| Formula | Space group | Case | Method | Remark | Result | expt. |
|---|---|---|---|---|---|---|
| ordered Li2BiAlSe1.5S2.5 | P1 | at the lattice parameters of Li4Tl2Al2Se3S5 | ωB97X | - | calculated smallest direct gap 6.581 eV | - |
| Cu2Si4VZr | P4mm | - | DFT (r2SCAN) | - | lowest zone-center optical phonon frequency (negative if imaginary) 140.3 cm-1 | - |
| BaCuTe2 | P4/nmm | - | PET-MAD-S 1.6 (machine-learned potential) | - | Hill-averaged shear modulus GH 12.35 GPa; Young's modulus (Voigt–Reuss–Hill average) 33.49 GPa; single-crystal elastic constant C11 52.84 GPa; single-crystal elastic constant C12 43.58 GPa; single-crystal elastic constant C13 23.63 GPa; single-crystal elastic constant C33 63.26 GPa | - |
| AgSe8W6 | R-3 | at the lattice parameters of Cr6AgSe8 | hybrid DFT (HSE06) | - | calculated electronic band gap 0.00 eV | - |
| Al8Co2Ni2RuW3 | Fmmm | - | BEEF-vdW | - | electronic DOS in a window of about ±0.4 eV centered on the Fermi energy 0.664 states/eV per atom | - |
| Ni2RhSn | P4/mmm | - | DFT (PBEsol) | - | E_form -0.24 eV/atom | - |
| ordered Ti0.75Zr0.25Ru | C2/m | - | MACE-MPA-0 (machine-learned potential) | without LO-TO splitting | maximum zone-center phonon frequency (no LO-TO splitting) 274 cm-1 | - |
| H5InRb2 | P4/mmm | - | DFT (LDA) | - | lowest zone-center optical phonon frequency (negative if imaginary) 52.28 cm-1 | - |
| MgO3Ti | R-3c | - | M08-SO | - | median photon energy of the optical transitions 11.40 eV | - |
| K2O4PTl | Imm2 | - | DFT (r2SCAN) | doubtful | orientationally averaged effective hole mass (harmonic average) 1.351 mₑ | - |
| Mo3S5Se | R3 | on the lattice of Sn3S5Se | sX-LDA | - | calculated smallest direct gap 1.035 eV | - |
| MgHg2ZnS4 | R3m | - | SCAN+rVV10 | - | mean atomic volume 23.0 Å^3/atom | - |
| AsB2Sb | Cm | Cm ordering, 44% unlike pairs | PET-MAD-S 1.6 (machine-learned potential) | - | E_form 0.16 eV/atom | - |
| Cl6Rb2ScTl | P4/mmm | - | DFT (PBEsol) | - | electronic DOS in a window of about ±0.2 eV centered on the Fermi energy 0.151 states/eV per atom | - |
| Sn3C4 | C2/m | - | DFT (r2SCAN) | - | electronic DOS in a window of about ±0.4 eV centered on the Fermi energy 0.065 states/eV per atom | - |
| Hf2Ta3W3 | Immm | - | DFT (r2SCAN) | - | mean atomic volume 17.9 Å^3/atom | - |
| C6H4S4 | P-1 | at 4.5 gigapascals | rVV10 | doubtful: the cell isn't fully relaxed | mean atomic volume 11.8 Å^3/atom | C6H4S4 (P-1) at ambient pressure: volume = 14.46 Å³/atom (100 K, diffraction) |
| BGa2Mn2Y2 | C2/m | (100)-plane biaxial strain: -0.5% | hybrid DFT (HSE06) | - | mean atomic volume 16.5 Å^3/atom | - |
| Ba3BiO | Pm-3m | - | DFT (r2SCAN) | - | mean atomic volume 32.3 Å^3/atom | - |
| CoFe2Ge8Ni | Immm | - | DFT (r2SCAN) | - | net magnetic moment μ 0.12 μ_B/atom | - |
| Pb5S6Sn | C2/m | - | DFT (r2SCAN) | - | mean atomic volume 26.3 Å^3/atom | - |
| Sc2OsAg | P4/mmm | - | HSE12s | - | electronic DOS in a window of about ±0.2 eV centered on the Fermi energy 0.372 states/eV per atom; mean magnitude of the group velocity on the Fermi surface 6.873 10⁵ m/s | - |
| CoHf6Se2 | P-62m | uniaxial strain ε = +2.4% along [1-100] | rVV10 | - | electronic DOS in a window of about ±0.2 eV centered on the Fermi energy 0.574 states/eV per atom; energy relative to the unstrained structure 4.780 meV atom⁻¹; applied uniaxial stress (σ > 0 for tension) 3.253 GPa | - |
| C10H4Bi2S2 | P21/c | +2% biaxial strain in the (001) plane | HSE06+D3(BJ) | doubtful | calculated electronic band gap 0.47 eV | - |